1. CeGaO3 (cerium gallium oxide) in Pm-3m: GGA-PBEsol atomic volume 11.4 Å^3/atom
2. fcc Rh: AM05 atomic volume 13.5 Å^3/atom [experimental value: volume = 13.75 Å³/atom (diffraction)]
3. Zn2Cd2S2SeTe in Ama2: PET-OMat-S (machine-learned potential) atomic volume 26.3 Å^3/atom
4. intermetallic NpGa2 in Fd-3m: GGA-PBEsol atomic volume 18.2 Å^3/atom
5. orthorhombic MnAl6: TM atomic volume 14.8 Å^3/atom
6. ZnCd4Se2Te3 in Cm: r²SCAN atomic volume 31.1 Å^3/atom
7. InGaAl2N4 (indium gallium aluminum nitride) in C2/m: r²SCAN atomic volume 9.7 Å^3/atom
8. intermetallic Pd8Cu3 in C2/m: EAM (force field) atomic volume 14.1 Å^3/atom